Formula & Symmetry & Case & Theory & Result & experimental value \\
\hline
Os2MnSb & Fm-3m & - & r2SCAN & modulus of elasticity in shear 109 GPa; Young's modulus E 283 GPa & - \\
SrBe$_{9}$O$_{10}$ & P3 & - & r2SCAN & magnetic moment 0.00 Bohr magnetons per atom & - \\
Na$_{4}$TeO$_{5}$ & I4 & start: HSE06 & GW (G0W0@HSE06) & calculated band gap E$_{g}$ 5.21 eV & - \\
CsAgI3 & I4/mmm & - & r2SCAN & crystal density 4.98 g/cm3; E$_{hull}$ (compound itself excluded from the hull) 17 meV atom⁻¹; energy of cohesion 2.32 eV atom⁻¹; density of states at the Fermi energy 0.09 per eV per atom & - \\
rhombohedral nickel selenide & - & - & PBE & cell volume per atom 16.1 Å^3/atom & NiSe (P63/mmc): volume 15.51 Å³/atom (diffraction) \\
OsGa3 & P42/mnm & - & r2SCAN & crystal density 9.30 g/cm3; E$_{hull}$ (compound itself excluded from the hull) -143 meV atom⁻¹; energy of cohesion 4.45 eV atom⁻¹ & - \\
Ag$_{2}$MnTeO$_{6}$ & R3 & - & r2SCAN+U & cell volume per atom 12.8 Å^3/atom & - \\
ScRh6Si3P & P-6m2 & - & r2SCAN & crystal density 8.39 g/cm3; energy of cohesion 5.89 eV atom⁻¹; density of states at the Fermi energy 0.29 per eV per atom & - \\